Calculated properties

PBE predicts that cubic perovskite SrZrO3 has a volume of 14.5 Å³/atom. As measured, SrZrO3 (Pnma) has a volume of 13.79 Å³/atom (diffraction).